NdTl3 (Pm-3m): theory against experiment

Lattice constant a. Calculations give 4.737 Å with DFT-PBEsol. Measurements give 4.737 Å (diffraction).

Formation energy. Calculations give -0.392 eV/atom with DFT (r2SCAN). Experiment gives -39.82 kcal/mol, or -0.4317 eV/atom (formation enthalpy, AuCu3 type, 298 K, DTA).

Volume. Calculations give 27.59 Å³/atom with DFT (r2SCAN). Measurements give 26.57 Å³/atom (diffraction).